DFT results

YNb2O6 (C2/m), (010) surface, 7.6 Å film by r2SCAN -> calculated energy band gap 0.00 eV
Ba2Pt6AlP (11-20) (R-3m), film thickness 13.1 Å by SOGGA -> calculated energy band gap 0.00 eV
V2CuNi5 (Cmmm) by TM -> calculated energy band gap 0.00 eV
SrPt2In3 (Cmcm) by HSE06 -> calculated energy band gap 0.00 eV
MnNi4Si6 (I-42m) by PBEsol -> calculated energy band gap 0.00 eV
Sr2Rh3Sb4 (Fmmm) by r2SCAN -> calculated energy band gap 0.00 eV
Pd7GaAs2 (I4/mmm), (100) surface, 5.9 Å film by HSE06 -> calculated energy band gap 0.00 eV
Ti5Ru4Pd (P4/mmm) by EV93 -> calculated energy band gap 0.00 eV
CaSnO3 (R-3), (10-11) surface, 18.2 Å film by HSE06 -> calculated energy band gap 3.79 eV; vs lab value: bulk CaSnO3 (R-3): band gap 4.4 eV (powder, optical absorption)
Hf5ZrRuS (P1) by PBEsol -> calculated energy band gap 0.00 eV
Ni2Cu2In3 (Fmm2) by HSE06 -> calculated energy band gap 0.00 eV
Ti6V6CrCu2 (Fmmm) by HSE06 -> calculated energy band gap 0.00 eV
UCuGa (11-20) (P63/mmc), film thickness 6.9 Å by r2SCAN -> calculated energy band gap 0.00 eV
NbFeS5 (P21/m), two-dimensional crystal, 1 monolayer by PBEsol+DMFT -> calculated energy band gap 0.00 eV
SrCa3Sc2Ag8Ge6 (Fmm2) by PBEsol -> calculated energy band gap 0.00 eV
InGa2Sc3N6 (Amm2) by evGW0@r²SCAN -> calculated energy band gap 1.19 eV
PbTe (Cmcm) by r²SCAN-L -> calculated energy band gap 0.44 eV; vs lab value: PbTe (cubic): band gap 0.32 eV (300 K, direct)
Ta2CrS5Se (Cm), sheet, 2 layers by HSE06+D3(BJ) -> calculated energy band gap 0.00 eV
Pd4Ag5 (I4/mmm), (001) surface, 7.9 Å film by HSE06 -> calculated energy band gap 0.00 eV
AgCu2Zn3 (110) (P4/mmm), film thickness 4.0 Å by r2SCAN -> calculated energy band gap 0.00 eV
FeIr2 (11-20) (P-3m1), film thickness 4.0 Å by HSE06 -> calculated energy band gap 0.00 eV
ScSb5Se3Te6 (Cm), two-dimensional crystal, 1 monolayer by r²SCAN+D3(BJ) -> calculated energy band gap 0.99 eV
Pd3In2Sb, thin (110)-oriented layer, approximately 12 Å thick, indexed in the ordered unit cell, with Tl on the outermost In sites by HSE06 -> calculated energy band gap 0.00 eV
TiVMo2N4 (P3m1), (11-20) surface, 7.0 Å film by HSE06 -> calculated energy band gap 0.00 eV
Co5GeSi4 (110) (P4/m), film thickness 18.1 Å by HSE06 -> calculated energy band gap 0.00 eV
Ta2Fe3Ga (10-10) (P63/mmc), film thickness 4.2 Å by HSEsol -> calculated energy band gap 0.00 eV
Ca2IrZn6 (10-10) (P-3m1), film thickness 9.6 Å by PBEsol -> calculated energy band gap 0.00 eV
UBC (100) (Cmcm), film thickness 5.4 Å by SG4 -> calculated energy band gap 0.00 eV
YAu2Ga2 (P4/nmm), (100) surface, 10.6 Å film by MS1 -> calculated energy band gap 0.00 eV
NdTe3 (Cmcm), two-dimensional crystal, 2-layer slab by HSE06+D3(BJ) -> calculated energy band gap 0.00 eV
L12 Ni3Si (311), film thickness 7.3 Å by r2SCAN -> calculated energy band gap 0.00 eV; vs lab value: bulk Ni3Si (Pm-3m): band gap 0 eV (metallic, no gap)
MnGe (10-10) (P6/mmm), film thickness 15.9 Å by PBEsol -> calculated energy band gap 0.00 eV; vs lab value: bulk MnGe (P213): band gap 0 eV (a metal, no gap)